| Crystal | Symmetry | Case | Theory | Remark | Result | measured |
|---|---|---|---|---|---|---|
| AuAsO4 | C2/c | - | DSH+SOC | - | theoretical smallest direct gap 5.513 eV | - |
| gamma-elemental nitrogen | - | under 1 GPa pressure | DD-RSH-CAM | - | theoretical band gap E_g 13.9 eV | N2 (Pa-3): optical gap = 8.5 eV (film, 6 K, VUV absorption) |
| Rh₂Cu₃ | R3̄m | - | DFT (PBEsol) | - | C33 347.6 GPa; C44 76.35 GPa; ν_VRH 0.306; polycrystalline longitudinal sound velocity 5.620 km s⁻¹; aggregate shear-wave velocity V_S 2.972 km s⁻¹; Debye temperature from elastic constants 427.3 K | - |
| Mg₂Cd₂ZnSe₅ | Imm2 | - | DFT (r2SCAN) | - | wavenumber of the lowest-lying optical phonon at the Brillouin zone centre (negative if imaginary) 39.40 cm⁻¹; direction-averaged optical dielectric constant 5.423; static refractive index n(0) averaged over directions 2.329 | - |
| LiMgLaPd₂ | I4̄m2 | -0.8% uniaxial deformation along [100] | r2SCAN+SOC | - | cell volume per atom 20 Å³ per atom | - |
| NaLi₃Sr₂O₄ | Cm | - | DFT (r2SCAN) | - | static relative permittivity 12 | - |
| CdHg₃SeTe₃ | R3m | - | optB88-vdW | - | E_form -0.2 eV/atom | - |
| La4Se3S | Pm-3m | on the lattice of Y4Se3S | DFT (r2SCAN) | - | room-temperature resistivity 13 μΩ cm | - |
| CoCuIn₃ | P3m1 | (112̄0) in-plane biaxial strain of +3%, no out-of-plane cell relaxation | DFT (PBEsol) | - | room-temperature resistivity 14 μΩ cm | - |
| diphosphorus pentaselenide | Fdd2 | - | hybrid DFT (HSE06) | - | theoretical band gap E_g 2.8 eV | - |
| SrAg₅Zn | I4̄m2 | - | SCAN | - | theoretical band gap E_g 0.0 eV | - |
| Ag2CdZn3AlGaS8 | P1 | - | DFT (PBEsol) | - | polycrystalline longitudinal sound velocity 4.922 km s⁻¹; aggregate shear-wave velocity V_S 2.402 km s⁻¹; Debye temperature from elastic constants 292.7 K | - |
| Hg₂Cu₃S₅ | R3m | - | DFT (PBEsol) | - | wavenumber of the lowest-lying optical phonon at the Brillouin zone centre (negative if imaginary) 22.75 cm⁻¹ | - |
| Ni₃RhAl₆ | Amm2 | - | DFT (LDA) | doubtful: it includes the strain energy of another functional's geometry | E_form -0.6 eV/atom | - |
| Pd₃Cu | Pmm2 | - | DFT (PBEsol) | - | cell volume per atom 14 Å³ per atom | - |
| MgZnTe₂ | P3̄1m | - | DFT (PBEsol) | doubtful: the cell and its end members may not have kept one structure | excess enthalpy over a mechanical mixture of P63/mmc MgTe and P63/mmc ZnTe 27.79 meV atom⁻¹ | - |
| FeMnO3 | R-3 | - | DFT (r2SCAN) | - | cell volume per atom 10 Å³ per atom | - |
| zinc blende magnesium telluride | - | +1% uniaxial deformation along [001] | DFT (r2SCAN) | - | static relative permittivity 7 | unstrained MgTe (β, wurtzite, P63mc): static permittivity = 6.1 |
| C2H2O4 | P21/c | at 2 GPa | G0W0+BSE | - | lowest direct exciton binding energy 2.747 eV; energy of the first bright exciton 6.173 eV; refractive index n at 589 nm with electron-hole interaction 1.625 | - |
| Ba₃Mg₃AsN₂H₃ | R3 | - | MACE-MPA-0 (machine-learned potential) | - | E_form -0.5 eV/atom | - |
| ScAgZn₂ | F4̄3m | - | hybrid DFT (HSE06) | - | wavenumber of the lowest-lying optical phonon at the Brillouin zone centre (negative if imaginary) 115.7 cm⁻¹ | - |
| La₃Y₃Zn₃AlSn₂ | Imm2 | in the unit cell of La₃Y₃Zn₃AlGa₂ | MACE-MPA-0 (machine-learned potential) | without LO-TO splitting | maximum zone-center phonon frequency (no LO-TO splitting) 221 cm⁻¹ | - |
| Na2CdSnCl6 | R3 | - | hybrid DFT (HSE06) | - | wavenumber of the lowest-lying optical phonon at the Brillouin zone centre (negative if imaginary) 68.07 cm⁻¹ | - |
| HgZn5S3Se3 | P3m1 | - | PET-OMat-S (machine-learned potential) | - | wavenumber of the lowest-lying optical phonon at the Brillouin zone centre (negative if imaginary) 26.28 cm⁻¹; average κ_L at 300 K 3.452 W m⁻¹ K⁻¹; phonon thermal conductivity perpendicular to the c-axis at 300 K 4.175 W m⁻¹ K⁻¹; lattice thermal conductivity parallel to c (300 K) 2.005 W m⁻¹ K⁻¹; isotropic average of the lattice thermal conductivity tensor at 300 K in the absence of isotopic disorder 3.539 W m⁻¹ K⁻¹ | - |
| Zr3SSeTe4 | P3m1 | - | EV93 | - | density of states N(E) averaged over approximately E_F ± 0.2 eV 0.179 states/eV per atom | - |
| NbCo5 | P-62m | on the lattice of MnCo5 | optB88-vdW | - | density of states N(E) averaged over approximately E_F ± 0.2 eV 1.185 states/eV per atom; spin polarization P close to the Fermi level 3.31 %; largest local spin magnetic moment μ_spin 0.683 Bohr magnetons | - |
| B₂NP | P4̄m2 | +1.5% isotropic strain within the (110) plane | GW (G0W0 from r2SCAN) | - | theoretical smallest direct gap 2.393 eV | - |
| RbKZnO₂ | I4mm | - | DFT (LDA) | - | E_form -1.5 eV/atom | - |
| Ga₉NAs₈ | P31m | +2.4% isotropic strain within the (101̄0) plane | DFT (PBEsol) | doubtful: differences from other cells or methods may come from unequal k-meshes, smearings or other settings | wavenumber of the lowest-lying optical phonon at the Brillouin zone centre (negative if imaginary) 54.89 cm⁻¹ | - |
| Au₃CuCl₄ | I4̄2m | - | DFT (PBEsol) | - | cell volume per atom 23 Å³ per atom | - |
| Au₅Si | P6̄2m | - | SevenNet-l3i5 (machine-learned potential) | doubtful: it relaxed to a cell whose proportions differ from the given one's by over 8% | cell volume per atom 18 Å³ per atom | - |
| smithsonite (ZnCO3) | R-3c | - | DFT (r2SCAN) | without LO-TO splitting | maximum zone-center phonon frequency (no LO-TO splitting) 1417 cm⁻¹ | highest zone-centre phonon = 1408 cm⁻¹ (powder, Raman) |